Computed values

[GGA-PBE] orthorhombic NbMoV2O8 (No. 47): a = 2.922 Å, length of lattice vector b = 6.670 Å, lattice constant c = 6.756 Å, volumetric mass density = 5.280 g/cc, nearest-neighbor distance averaged over all atoms = 1.977 Å, minimum distance from Nb to its nearest neighbors = 1.978 Å
[PBE+U] CsFeZrF7 (Cmcm): a = 6.636 Å, length of lattice vector b = 11.54 Å, lattice constant c = 8.432 Å
[GGA-PBE] orthorhombic In2O3 (No. 60): a = 8.086 Å, length of lattice vector b = 5.593 Å, lattice constant c = 5.685 Å, volumetric mass density = 7.172 g/cc, nearest-neighbor distance averaged over all atoms = 2.171 Å [experiment: a = 7.929, b = 5.482, c = 5.59 Å (powder, on the paper's own axes); In2O3 (phase not stated): density = 7.179 g/cm³ (cubic)]
[GGA-PBEsol] tetragonal GeO2, -2.4% uniaxial strain along [001]: a = 4.465 Å, lattice constant c = 2.818 Å, volumetric mass density = 6.186 g/cc, nearest-neighbor distance averaged over all atoms = 1.865 Å, minimum distance from O to its nearest neighbors = 1.865 Å, maximum first-shell bond length around oxygen = 1.935 Å [experiment: unstrained GeO2 (rutile, P42/mnm): a = 4.395, c = 2.859 Å, density = 6.28 g/cm³ (298 K)]
[PBE+U] monoclinic Li2WFe3O8 (No. 9): a = 6.009 Å, length of lattice vector b = 10.43 Å, lattice constant c = 9.800 Å, angle between the a and c axes of the conventional cell = 90.80 °
[GGA-PBE] BaCaOSe (P4/mmm), at 1.5 GPa: a = 3.971 Å, lattice constant c = 6.299 Å, volumetric mass density = 4.553 g/cc, nearest-neighbor distance averaged over all atoms = 2.808 Å, minimum distance from Ca to its nearest neighbors = 2.808 Å, maximum first-shell bond length around calcium = 3.150 Å
[GGA-PBEsol] monoclinic Ta3VO10 (No. 6), -0.75% biaxial strain in the (100) plane: a = 3.905 Å, length of lattice vector b = 3.755 Å, lattice constant c = 12.60 Å, volumetric mass density = 6.777 g/cc, nearest-neighbor distance averaged over all atoms = 1.834 Å, maximum first-shell bond length around tantalum = 2.213 Å
[GGA-PBEsol] monoclinic TiIr3O8 (No. 12): a = 9.023 Å, length of lattice vector b = 6.184 Å, lattice constant c = 4.524 Å, volumetric mass density = 9.899 g/cc, nearest-neighbor distance averaged over all atoms = 1.955 Å, angle between the a and c axes of the conventional cell = 90.34 °
[GGA-PBE] tetragonal ordered Zr0.5Ti0.5O2 (No. 115): a = 3.514 Å, lattice constant c = 5.281 Å, volumetric mass density = 5.172 g/cc, nearest-neighbor distance averaged over all atoms = 1.989 Å, minimum distance from Ti to its nearest neighbors = 1.960 Å, maximum first-shell bond length around titanium = 1.960 Å [experiment: Zr0.5Ti0.5O2 (orthorhombic, Pbcn): density = 5.15 g/cm³ (theoretical density from unit cell)]
[r²SCAN] monoclinic ordered In0.25Al0.75N (No. 8), +3% uniaxial strain along [010]: a = 11.69 Å, length of lattice vector b = 3.298 Å, lattice constant c = 5.520 Å, volumetric mass density = 4.439 g/cc, nearest-neighbor distance averaged over all atoms = 1.922 Å, minimum distance from N to its nearest neighbors = 1.857 Å
[GGA-PBE] tetragonal Ag6ZnIn (No. 123): a = 4.174 Å, lattice constant c = 8.281 Å, volumetric mass density = 9.523 g/cc, nearest-neighbor distance averaged over all atoms = 2.896 Å
[GGA-PBE] trigonal TaNb2MoCo8 (No. 156): a = 4.762 Å, lattice constant c = 7.712 Å, volumetric mass density = 10.24 g/cc, nearest-neighbor distance averaged over all atoms = 2.480 Å
[GGA-PBE] V2AgO4 (I41/amd), no spin: a = 6.112 Å, lattice constant c = 8.644 Å, volumetric mass density = 5.630 g/cc, nearest-neighbor distance averaged over all atoms = 2.023 Å
[GGA-PBEsol] monoclinic ordered In0.5Sc0.25Al0.25N (No. 6): a = 5.858 Å, length of lattice vector b = 3.384 Å, lattice constant c = 5.932 Å, volumetric mass density = 5.369 g/cc, nearest-neighbor distance averaged over all atoms = 2.001 Å, angle between the a and c axes of the conventional cell = 109.9 °
[GGA-PBE] ordered HfTe1.5Se0.5, two-dimensional crystal: a = 3.924 Å, length of lattice vector b = 6.791 Å, nearest-neighbor distance averaged over all atoms = 2.789 Å, thickness t measured between outermost atomic centres = 3.608 Å
[GGA-PBE] cubic LaSnAlTiO6 (No. 216): a = 7.753 Å, volumetric mass density = 6.107 g/cc, nearest-neighbor distance averaged over all atoms = 2.084 Å, minimum distance from Al to its nearest neighbors = 1.914 Å, maximum first-shell bond length around aluminum = 1.914 Å
[GGA-PBE] Fe2Ni3 (P-3m1), -4.5% biaxial strain in the (0001) plane: a = 2.396 Å, lattice constant c = 20.81 Å, volumetric mass density = 9.238 g/cc, nearest-neighbor distance averaged over all atoms = 2.390 Å, minimum distance from Ni to its nearest neighbors = 2.396 Å, maximum first-shell bond length around nickel = 2.526 Å
[GGA-PBE] tetragonal ordered InP0.5Sb0.5 (No. 115): a = 4.448 Å, lattice constant c = 6.314 Å, volumetric mass density = 5.084 g/cc, nearest-neighbor distance averaged over all atoms = 2.684 Å
[GGA-PBEsol] monoclinic Re2N3F3 (No. 5), -0.75% uniaxial strain along [001]: a = 8.529 Å, length of lattice vector b = 5.181 Å, lattice constant c = 4.569 Å, volumetric mass density = 7.778 g/cc, nearest-neighbor distance averaged over all atoms = 1.856 Å, minimum distance from F to its nearest neighbors = 1.982 Å
[r²SCAN] orthorhombic In3Al3AsSb5 (No. 25), +2% biaxial strain in the (001) plane: a = 4.523 Å, length of lattice vector b = 4.540 Å, lattice constant c = 18.44 Å, volumetric mass density = 4.863 g/cc, nearest-neighbor distance averaged over all atoms = 2.699 Å, minimum distance from Sb to its nearest neighbors = 2.691 Å
[GGA-PBEsol] TiW (Cmmm): a = 3.138 Å, length of lattice vector b = 4.508 Å, lattice constant c = 4.423 Å, volumetric mass density = 12.30 g/cc, nearest-neighbor distance averaged over all atoms = 2.712 Å, minimum distance from W to its nearest neighbors = 2.712 Å
[rev-vdW-DF2] monoclinic Ge2BiSb3Te8 (No. 6), +0.75% biaxial strain in the (001) plane: a = 7.513 Å, length of lattice vector b = 4.327 Å, lattice constant c = 13.93 Å, volumetric mass density = 6.490 g/cc, nearest-neighbor distance averaged over all atoms = 2.992 Å, minimum distance from Ge to its nearest neighbors = 2.855 Å
[r²SCAN] monoclinic ordered W0.25Mo0.75 (No. 10), -1.2% uniaxial strain along [001]: a = 2.746 Å, length of lattice vector b = 4.488 Å, lattice constant c = 5.171 Å, volumetric mass density = 12.48 g/cc, nearest-neighbor distance averaged over all atoms = 2.706 Å, minimum distance from W to its nearest neighbors = 2.708 Å
[GGA-PBEsol] MgCd2ZnS4 (P3m1): a = 3.999 Å, lattice constant c = 13.16 Å, volumetric mass density = 4.032 g/cc, nearest-neighbor distance averaged over all atoms = 2.420 Å, minimum distance from S to its nearest neighbors = 2.320 Å, maximum first-shell bond length around sulfur = 2.520 Å